DFT results

AgGaI4 (I-4) by r²SCAN+rVV10 => static relative permittivity 5.9
CsGaO2 (No. 190) by DFT (r2SCAN) => static relative permittivity 7.1
ZrO2 (P-421m) by DFT (r2SCAN) => static relative permittivity 25.0; vs experimental value: ZrO2 (phase not stated): static permittivity 25 (gate dielectric)
ScPS4 (P4/nbm) by r²SCAN+D4 => static relative permittivity 12.8
calcium perrhenate (No. 126) by DFT (r2SCAN) => static relative permittivity 5.1
Li2MgSe2 (No. 164) by r²SCAN+rVV10 => static relative permittivity 11.4
cobalt diphosphide (No. 14) by DFT (r2SCAN) => static relative permittivity 29.6
mercury(I) monofluorophosphate (No. 8) by r²SCAN+rVV10 => static relative permittivity 8.0
RhAsTe (No. 198) by DFT (r2SCAN) => static relative permittivity 26.9
LuPaO4 (No. 123) by DFT (r2SCAN) => static relative permittivity 22.6
K2SrCl4 (No. 122) by r²SCAN+rVV10 => static relative permittivity 7.6
K2PtBr4 (P4/mmm) by r²SCAN+rVV10 => static relative permittivity 5.0; vs experimental value: static permittivity 4.2 (along c, far-infrared reflectance)